First-principles data

Q: What does HISS give for KAuSe2 [P4/mbm] (-3% biaxial strain in the (100) plane, other dimensions held) (remark: without LO-TO splitting)?
A: The highest Γ-point phonon frequency is 253 cm^-1.
In the lab, unstrained KAuSe2 (P4/mbm) shows a highest zone-centre phonon of 231 cm⁻¹ (far-infrared absorption).

Task: estimate the DFT (PBEsol) result for TiPH [F-43m, no. 216] (remark: without LO-TO splitting).
Answer: highest Γ-point phonon frequency 409 cm^-1

Task: estimate the r2SCAN+D3(BJ) result for Se [C2/m, no. 12] (at 1 GPa) (remark: without LO-TO splitting).
Answer: highest Γ-point phonon frequency 394 cm^-1
Experiment gives Se (trigonal selenium, P3121) at ambient pressure a highest zone-centre phonon of 237 cm⁻¹ (single crystal, A1, Raman).

Q: What does DFT (r2SCAN) give for OsAl2 [I4/mmm] (remark: without LO-TO splitting)?
A: The highest Γ-point phonon frequency is 475 cm^-1.

Task: estimate the DFT (LDA) result for tin iodide (SnI2) [P3m1, no. 156] (constrained to the PbI2 lattice) (remark: without LO-TO splitting).
Answer: highest Γ-point phonon frequency 153 cm^-1

Task: estimate the DFT (PBEsol) result for TlInCd2F4Cl2 [I4mm, no. 107] (at 2 GPa) (remark: without LO-TO splitting).
Answer: highest Γ-point phonon frequency 429 cm^-1

Q: What does EAM (force field) give for MgZrAg intermetallic [P4/nmm, no. 129] (remark: doubtful: it relaxed to a cell whose proportions differ from the given one's by over 8%; without LO-TO splitting)?
A: The highest Γ-point phonon frequency is 255 cm^-1.

Task: estimate the DFT (PBEsol) result for molybdenum zinc gallium carbide (Mo4ZnGaC2) [P-6m2, no. 187] (remark: without LO-TO splitting).
Answer: highest Γ-point phonon frequency 648 cm^-1